First-principles data

Formula & Symmetry & System & Method & Remark & Computed widest gap near the Fermi level [eV] & observed \\
\hline
CuSiO3 & Pmma & Ca_Cu defect, substitution level 1/8 & HSE06+D3(BJ) & not the ground state; doubtful & 3.900 & undoped CuSiO3 (dehydrated dioptase, R-3): band gap = 3.52 eV (powder, 300 K, UV-VIS reflectance) \\